Computed values

| formula | symmetry | system | method | remark | result | experiment |
|---|---|---|---|---|---|---|
| PbBr2 (lead dibromide) | - | sheet | DFT (PBEsol) | - | lattice constant a 4.368 Å; mean distance to the nearest neighbour 3.025 Å; height between the outermost atoms 3.339 Å; shortest distance from Br to its first shell of neighbours 3.025 Å; longest distance from Br to its first shell of neighbours 3.025 Å | - |
| ordered YSc0.5In0.5N2 | Cm | +2% (001) biaxial strain, out-of-plane dimension fixed | DFT (PBEsol) | doubtful | mean electronic relative permittivity 9.675; long-wavelength refractive index (mean over directions) 3.110 | - |
| GaIn3N3Sb | Pmm2 | - | DFT (PBEsol) | - | density of states within about 0.2 eV of the Fermi level 0.136 states/eV per atom | - |
| Ag2S | Fm-3m | at 4 GPa | PBE+D3(BJ) | - | calculated band gap 0.0 eV | Ag2S (P21/c) at ambient pressure: band gap 0.92 eV (powder, diffuse reflectance spectroscopy) |